crystal & symmetry & theory & remark & enthalpy of formation [eV per atom] & observed \\
\hline
tetragonal ScPdIn5 & P4/mmm, No. 123 & HSE & - & -0.4 & - \\
monoclinic SrCa3Ag8 & Cm, No. 8 & GGA-PBEsol & - & -0.3 & - \\
orthorhombic Na2PbGeTe2Se2 & Fmm2, No. 42 & GGA-PBEsol & - & -0.6 & - \\
tetragonal Mg2KGaS4 & I-42m, No. 121 & PET-MAD-S 1.6 (machine-learned potential) & - & -1.4 & - \\
tetragonal TiCuGe & P4/nmm, No. 129 & r²SCAN+SOC & - & -0.5 & - \\
CsSbCl6 & R-3 & PBEsol+D3(BJ) & - & -1.2 & - \\
cotunnite-type calcium dichloride & - & r²SCAN & - & -2.7 & CaCl2 (Pnnm): formation enthalpy -795.7 kJ/mol (298 K, experimental value from the JANAF tables) \\
CdNbIr2 & P4/mmm & GGA-PBEsol & - & -0.2 & - \\
monoclinic PbSiC & Cm, No. 8 & GAM & - & 0.7 & - \\
cubic Sc5AgS8 & F-43m, No. 216 & r²SCAN+SOC & - & -2.0 & - \\
tetragonal RePt8 & I4/mmm, No. 139 & BEEF-vdW & - & 0.0 & - \\
WMoPt2 & I4/mmm & AM05 & doubtful: it includes the strain energy of another functional's geometry & -0.2 & - \\